Calculated properties

compound; symmetry; case; functional; remark; V/N [A^3/atom]; measured
CuNa3O2; Ibam; -1.6% biaxial strain in the (001) plane; PBEsol; -; 13.3; -
ZrTi6N7; R-3m; +1.5% uniaxial strain along [1-100]; LAK; -; 10.2; -
wurtzite InP; P63mc; +2% biaxial strain in the (0001) plane; Vashishta (force field); -; 26.5; unstrained InP (F-43m): volume 25.41 Å³/atom (diffraction)
Cu2Rb2Cl3Br3; Cm; -; LDA; doubtful; 23.2; -
Cu2Au; I4/mmm; -; BLYP; -; 14.7; -
AlYO3; R-3c; -; r2SCAN; -; 10.1; AlYO3 (P63/mmc): volume 12.34 Å³/atom (diffraction)
WMoTe4; P-6m2; +1.6% uniaxial strain along [1-100]; rev-vdW-DF2; -; 25.6; -
Ga2NP; R3m; -; LDA; -; 15.3; -
In3YN4; R-3m; -; MACE-MPA-0 (machine-learned potential); -; 13.6; -
NaLaTi2O6; Fm-3m; at 12 GPa; PBE; -; 11.2; -
ZrAl2BaO6; P4/mmm; -; PBEsol; -; 10.5; -
CuCsO; Cmcm; -; PBEsol; -; 25.2; volume 25.60 Å³/atom (diffraction)